Computed values

Experiment gives CdSiO3 (phase not stated) a formation enthalpy of -1189 kJ/mol (298 K). With PBEsol, we obtain for cadmium metasilicate (CdSiO<sub>3</sub>) (Cm, monoclinic) a formation enthalpy of -1.9 eV atom⁻¹.

Calculations on beryllium (Be) (P4<sub>2</sub>/mnm, tetragonal) with AM05 (remark: doubtful: it includes the strain energy of another functional's geometry) yield an E − E<sub>hcp</sub> of 54.36 meV/atom.

With PBE, we obtain for L1₁-ordered CuPt (uniaxially strained by +2% along [0001]) an atomic volume of 14 Å³ per atom.

Calculations on Ge<sub>13</sub>Si<sub>3</sub> (P3m1, trigonal) with MACE-MPA-0 (machine-learned potential) yield an atomic volume of 23 Å³ per atom.

Calculations on Fe<sub>3</sub>In (Pm-3m, cubic) with PBE yield a calculated electronic band gap of 0.0 eV.

In the lab, BeF2 (P6222) shows a = 4.9, c = 5.38 Å (diffraction). In the lab, BeF2 (amorphous) shows a density of 1.986 g/cm³ (298 K). Calculations on beryllium fluoride (BeF<sub>2</sub>) (P6<sub>2</sub>22, hexagonal) with PBEsol yield a ρ<sub>calc</sub> of 2.118 g/cm^3, a nearest-neighbor distance averaged over all atoms of 1.551 Å, a unit cell dimension a of 4.884 Å, a lattice constant c of 5.351 Å and a minimum distance from Be to any other atom of 1.551 Å.

With optB86b-vdW, we obtain for GePtSe<sub>2</sub> (P4mm, tetragonal) a calculated electronic band gap of 0.0 eV.

With GLLB-SC, we obtain for Ge5STe4 (Cm) (+1.2% biaxial strain in the (001) plane) a calculated electronic band gap of 0.7 eV.

With PBEsol, we obtain for NbS<sub>4</sub>Ti (R-3m, rhombohedral) an electronic density of states near the Fermi level (within about 0.2 eV) of 0.597 states/eV per atom.

Calculations on BaO<sub>6</sub>Ru<sub>2</sub>Sr (P4/mmm, tetragonal) (-1% isotropic strain within the (001) plane) with PBEsol yield a unit cell dimension a of 3.907 Å, a lattice constant c of 7.944 Å, a ρ<sub>calc</sub> of 7.162 g/cm^3, a nearest-neighbor distance averaged over all atoms of 2.120 Å, a min. Sr–1NN distance of 2.739 Å and a maximum distance from Sr to its first-shell neighbors of 2.763 Å.

With PBEsol, we obtain for Ga<sub>4</sub>NSb<sub>3</sub> (P-43m, cubic) an atomic volume of 23 Å³ per atom.

Calculations on Fe<sub>8</sub>Hf<sub>3</sub>W (P3m1, trigonal) with PET-OMat-S (machine-learned potential) yield a bulk modulus K of 123 GPa.

With LDA, we obtain for S<sub>8</sub>Sn<sub>2</sub>TaW (Pmm2, orthorhombic) an atomic volume of 20 Å³ per atom.

Calculations on a sheet of Ga<sub>2</sub>SSe<sub>3</sub>Tl<sub>2</sub> with HSE06 (remark: doubtful) yield an ionization potential (IP) of 6.8 eV.

With rev-vdW-DF2, we obtain for Al<sub>2</sub>B<sub>4</sub>N<sub>3</sub>P<sub>3</sub> (Amm2, orthorhombic) an average electron effective mass of 0.64 m₀.

When Na3Bi (P63/mmc) is measured, the band gap is 0.3 eV (film, 2 layers, 5 K, scanning tunnelling spectroscopy). With HSE06, we obtain for hexagonal sodium bismuthide (P6<sub>3</sub>/mmc, hexagonal) a calculated smallest direct gap of 0.166 eV.

With r2SCAN, we obtain for LaLuNbO<sub>8</sub>Ta (P2, monoclinic) an atomic volume of 13 Å³ per atom.

Calculations on CuLi<sub>2</sub>NaSe<sub>4</sub>Ti (P-42m, tetragonal) (at 4 gigapascals) with HSE06 yield a calculated electronic band gap of 2.6 eV.

With rev-vdW-DF2, we obtain for SrTiPt2Ga2 (Imm2) (at 0.5 GPa) an atomic volume of 20 Å³ per atom.

With MACE-MPA-0 (machine-learned potential), we obtain for Ge<sub>5</sub>Si<sub>5</sub>Sn<sub>2</sub> (Pm, monoclinic) a Hill shear modulus of 33.85 GPa and a Young's modulus (Voigt–Reuss–Hill average) of 87.81 GPa.

With MACE-MPA-0 (machine-learned potential), we obtain for Ge<sub>2</sub>O<sub>6</sub>TiZr (I4mm, tetragonal) an atomic volume of 14 Å³ per atom.

Calculations on lisitsynite (BKO<sub>6</sub>Si<sub>2</sub>) (at 3 gigapascals) with PBEsol (remark: doubtful) yield a harmonic average of the effective mass of holes over crystal directions of 9.295 m₀.

Calculations on CoFe<sub>2</sub>Mn<sub>2</sub>Ni<sub>3</sub> (P4mm, tetragonal) (at 5 gigapascals) with PBE yield an electronic density of states near the Fermi level (within about 0.2 eV) of 1.987 states/eV per atom and a maximum atom-resolved spin moment of 0.897 μ_B.

With PBEsol, we obtain for CdCuGa (Pmmm, orthorhombic) (-1.5% isotropic strain within the (001) plane) a maximum distance from Cu to its first-shell neighbors of 2.732 Å.